Formula  Space group  Case  measured  Functional  Remark  Result
WRhPt  I4mm  (100) surface, 5.5 Å film  -  r2SCAN  -  surface energy per unit area 2.69 J/m2
PrCo2B2  I4/mmm  (101) surface, 6.6 Å film  -  PBEsol  -  work function 4.43 eV
HfNb2Si2  P4/mbm  -  -  r²SCAN+SOC  -  V/N 16.4 Å^3/atom
ordered Mg0.25Zn0.75Te  P3m1  -  Mg0.25Zn0.75Te (alloy, F-43m): band gap = 2.4 eV (UV-vis-NIR transmittance)  HSE06  -  calculated band gap 2.21 eV
GeNi5  Cmmm  -  -  PBEsol  -  longitudinal wave velocity of the polycrystalline aggregate 5.933 km s⁻¹; polycrystalline shear wave velocity 2.963 km s⁻¹; Debye characteristic temperature from elastic data 448.5 K
LiLuSSe  P1  -  -  optB86b-vdW  doubtful: it includes the strain energy of another functional's geometry  excess enthalpy over a mechanical mixture of R-3m LiLuS2 and R-3m LiLuSe2 6.681 meV per atom
AlIr2Mg3Y3  P31m  -  -  HISS  -  D(E) averaged from about 0.4 eV below to about 0.4 eV above EF 0.473 states/eV per atom
In2NZr4(110) surface  I41/amd  7.8 Å film  -  HSE06  -  D(E) averaged from about 0.2 eV below to about 0.2 eV above EF 0.576 states/eV per atom